Task: estimate the MACE-MPA-0 (machine-learned potential) result for Ti3TaCo4Cu4 [Pmm2].
Answer: shear modulus (Hill average) 53.02 GPa, Young's modulus (Hill average) 143.7 GPa, Poisson's ratio (Hill average) 0.355, longitudinal speed of sound in a polycrystal 5.184 km/s, transverse speed of sound in a polycrystal 2.456 km/s and elastic Debye temperature 351.5 K

Task: estimate the Hartree-Fock result for CaNbVO6 [P-1] (P-1 order with 67% unlike pairs).
Answer: onset of strong absorption (10 per μm) 12.94 eV, reflectance at 589 nm 6.203 %, refractive index at 589 nm 1.663, extinction coefficient at 589 nm 0.000, refractive index at 193 nm 1.734 and extinction coefficient at 193 nm 0.000

Task: estimate the r²SCAN result for Ca2Au4Zn3Ga [P-4m2].
Answer: lattice constant a 4.239 Å, lattice constant c 11.15 Å, density 9.398 g/cm³ and mean distance to the nearest neighbour 2.700 Å

Q: What does AM05 give for TiMnCoGa [F-43m, No. 216] (remark: doubtful: it includes the strain energy of another functional's geometry)?
A: The energy of formation is -0.4 eV/atom.

Task: estimate the GGA-PBEsol result for CoNi3 [P4/nmm, No. 129].
Answer: lowest optical phonon at the zone centre (negative if imaginary) 91.70 cm⁻¹

Q: What does MACE-MPA-0+D3(BJ) (machine-learned potential) give for MgCu2I4 [I-42m, No. 121]?
A: The volume is 31 Å³/atom.

Task: estimate the HSE06 result for MgSc2Fe [P4/mmm, No. 123] (+2% biaxial strain in the (001) plane).
Answer: volume 20 Å³/atom

Q: What does revPBE0 give for Zn3Pb5S8 [Pm, No. 6]?
A: The computed band gap is 2.4 eV.

Q: What does r²SCAN give for In2BPAs2 [Pm]?
A: The mean distance from the B site to its 4 nearest neighbours is 2.163 Å.

Q: What does PET-MAD-S 1.6 (machine-learned potential) give for Sr4RhAg3 [R-3m, No. 166]?
A: The bulk modulus is 40 GPa.

Task: estimate the HSE06 result for La2CoAlO6 [R-3, No. 148].
Answer: computed smallest direct gap 4.006 eV

Task: estimate the rVV10 result for Hf3Ti2S5Se5 [Cm] (-1% biaxial strain in the (010) plane).
Answer: volume 23 Å³/atom

Q: What does HSE06 give for Ni3Pd [I4/mmm] (remark: doubtful: the run may have ended in a false, metastable or unconverged electronic or spin state)?
A: The net moment is 0.7 μB/atom.
As measured, Ni0.75Pd0.25 (alloy, Fm-3m) has a saturation moment per atom of 0.59 μB.

Task: estimate the r2SCAN+D3(BJ) result for phosphoric acid [Cm, No. 8] (at 4 GPa).
Answer: computed band gap 6.8 eV

Task: estimate the GGA-PBEsol result for Zn3GeS4 [Pmm2, No. 25].
Answer: energy of formation -0.6 eV/atom

Q: What does HSE06 give for LaFeSi [P4/nmm, No. 129]?
A: The computed band gap is 0.0 eV.

Task: estimate the HSE06 result for ScWO4 [Cmmm, No. 65].
Answer: energy of formation -2.7 eV/atom

Task: estimate the HSE06 result for Sn2ZrPbO6 [P4mm, No. 99] (at 7.5 GPa).
Answer: lattice constant a 4.048 Å, lattice constant c 8.188 Å, density 7.821 g/cm³, mean distance to the nearest neighbour 2.100 Å, shortest distance from Zr to its first shell of neighbours 1.977 Å and longest distance from Zr to its first shell of neighbours 2.159 Å

Task: estimate the HSE06+D3(BJ) result for ordered W0.5Mo0.5S2 [Cmm2, No. 35].
Answer: computed band gap 1.5 eV
Experiment gives W0.5Mo0.5S2 (alloy, P63/mmc) a band gap of 1.4 eV (photoluminescence at ambient conditions).

Q: What does LDA give for Ag3InSnBi [R3, No. 146] (+1.5% shear strain between [0001] and [1-100])?
A: The density of states within about 0.2 eV of the Fermi level is 0.365 states/eV per atom.

Q: What does HSE06 give for Cd5ZnS4Te2 [P3m1]?
A: The computed smallest direct gap is 0.758 eV and the hole mass (harmonic mean over directions) is 0.328 m_e.

Task: estimate the r²SCAN result for Ca2Pt2Al [Immm] (-1.5% uniaxial strain along [001]).
Answer: volume 21 Å³/atom

Task: estimate the SOGGA result for TaRu2Co [Pmm2, No. 25].
Answer: energy of formation -0.2 eV/atom

Q: What does GGA-PBEsol give for gallium tantalate [C2/m, No. 12]?
A: The volume is 13 Å³/atom.

Q: What does HSE06+BSE give for barium fluoride [P6_3/mmc, No. 194]?
A: The median energy of the optical transitions is 11.71 eV.

Q: What does HSE06 give for Mg2SnSiAs4 [I-42m] (remark: doubtful: it includes the strain energy of another functional's geometry)?
A: The energy of formation is -0.4 eV/atom.

Q: What does HISS give for ZnGaSnBi3 [Imm2]?
A: The volume is 33 Å³/atom.

Task: estimate the vdW-DF3-opt1 result for BeHg3S4 [P-43m, No. 215] (-1.2% biaxial strain in the (001) plane).
Answer: computed smallest direct gap 0.448 eV

Task: estimate the r2SCAN+D3(BJ) result for BaRuAs [P4/nmm, No. 129].
Answer: lowest optical phonon at the zone centre (negative if imaginary) 63.65 cm⁻¹

Q: What does TASK give for C10H10Ru [Pnma] (+4.5% shear strain between [100] and [001]) (remark: doubtful)?
A: The hole mass (harmonic mean over directions) is 6.913 m_e.

Q: What does MACE-MPA-0 (machine-learned potential) give for GaAlBi2 [Ama2]?
A: The volume is 33 Å³/atom.

Task: estimate the PBEsol+DMFT result for Co4CuAl5 [P4/mmm, No. 123].
Answer: computed band gap 0.0 eV